Computed values

Within r²SCAN, ScVB4 (Cmmm) is found to have a density of 4.20 g/cm3, a ΔE vs. competing phases of 82 meV/atom, an atomization energy per atom of 6.38 eV per atom and a N(E_F) of 0.13 per eV per atom.
CuFeSe2 (I-42d) was studied in r²SCAN, where its cell volume per atom equals 21.1 A^3/atom. Measurements on CuFeSe2 (P-42c) find a volume of 21.12 Å³/atom (diffraction).
Within G0W0@r2SCAN, Cs3PO2S2 (Pnma) (gap: G0W0) is found to have a computed G0W0 direct quasiparticle gap of 5.63 eV.
YAuAs (P63/mmc) was studied in r²SCAN, where its cell volume per atom equals 21.8 A^3/atom.
HfZrO2Se2 (R3m) was studied in HSE, where its computed E_g equals 2.25 eV.
palladium phosphide sulfide (PdPS) (Pbcn) was studied in optB86b-vdW, where its sliding energy barrier equals 7.82 meV Å⁻² and its energy barrier for interlayer sliding at the more resistant gap if two exist equals 7.82 meV Å⁻².
Within r²SCAN, CuGaGe2P4 (Pc) is found to have a cell volume per atom of 19.4 A^3/atom.
BeHCO (P-3m1) was studied in optB86b-vdW, where its cell volume per atom equals 7.9 A^3/atom.
Within r2SCAN+U, CCTO (CaCu3Ti4O12) (Im-3) is found to have a ΔE_f of -2.59 eV per atom.
TiW (Fd-3m) was studied in r²SCAN, where its cell volume per atom equals 16.1 A^3/atom.
KNaCl2 (Imma) (compare: mixture) was studied in LDA against the same mixture, where its energy above the competing phase assemblage in the local-density approximation equals 35 meV/atom.
ScCd7 (Cmcm) was studied in r²SCAN, where its cell volume per atom equals 21.4 A^3/atom.